First-principles data

Be5Ge2N6 in C222 / DFT-HSE06 / calculated least direct gap 4.60 eV / density 4.33 g/cm³ / energy above competing phases 44 meV/atom
GaZnAsS in Pmm2 / DFT-HSE06 / calculated least direct gap 1.69 eV
ScBiGeTe4 in Pnma / DFT-HSE06 / calculated least direct gap 0.78 eV
Mo2WSe2S4 in Cmcm / HSE06+D3 / calculated least direct gap 1.57 eV / calculated band gap with spin-orbit coupling 1.15 eV / density 7.00 g/cm³ / energy above competing phases 5 meV/atom
CrScS3 in P6322 / DFT-HSE06 / calculated least direct gap 2.01 eV / density 3.35 g/cm³ / energy above competing phases 72 meV/atom
AlRhO3 in R3c / DFT-HSE06 / calculated least direct gap 3.74 eV / calculated band gap with spin-orbit coupling 3.59 eV / density 6.25 g/cm³ / energy above competing phases 45 meV/atom
Zr(TeO3)2 in Pa-3 / PBE0 / calculated least direct gap 5.66 eV / density 4.18 g/cm³ / energy above competing phases 6 meV/atom
alpha-vanadyl sulfate / r2SCAN+U / calculated least direct gap 2.04 eV
YGdN2 in R-3m / DFT-HSE06 / calculated least direct gap 0.99 eV
Nb3InTe2I6 in P3m1 / DFT-HSE06 / calculated least direct gap 0.96 eV
SnAl2O5 in C2/c / DFT-HSE06 / calculated least direct gap 5.21 eV / calculated band gap with spin-orbit coupling 5.18 eV
SnPtSe4 in P2/c / HSE06+D3 / calculated least direct gap 0.89 eV / density 7.75 g/cm³ / energy above competing phases -17 meV/atom
ordered Cd0.5Zn0.5O in Pmc21 / DFT-HSE06 / calculated least direct gap 1.59 eV / density 6.24 g/cm³ / energy above competing phases 23 meV/atom
BeSiN2 (beryllium silicon nitride) in Pmc21 / DFT-HSE06 / calculated least direct gap 6.98 eV
Sr3Ca2YAlSn5O18 in P3 / DFT-HSE06 / calculated least direct gap 4.43 eV / density 5.43 g/cm³ / energy above competing phases 77 meV/atom
CdLu2S4 thiospinel / DFT-HSE06 / calculated least direct gap 2.13 eV / calculated band gap with spin-orbit coupling 2.07 eV; vs experimental value: band gap 2.5 eV (powder, 300 K, optical)
CsMgF3 in R-3m / DFT-HSE06 / calculated least direct gap 9.01 eV / density 4.32 g/cm³ / energy above competing phases 6 meV/atom
HfOS (hafnium oxysulfide) in P4/nmm / DFT-HSE06 / calculated least direct gap 1.96 eV / density 9.35 g/cm³
Pd3Na6TeS5 in Cm / DFT-HSE06 / calculated least direct gap 1.84 eV
Be2Si5N8 in Pmn21 / DFT-HSE06 / calculated least direct gap 6.10 eV
In2PbTl2S5 in Cm / DFT-r2SCAN / calculated least direct gap 1.71 eV
K2OsO4 in Pbam / DFT-HSE06 / calculated least direct gap 2.10 eV
Hf3SiO8 in I-42m / DFT-HSE06 / calculated least direct gap 6.57 eV
Be2SiSe4 in I-4 / DFT-r2SCAN / calculated least direct gap 2.44 eV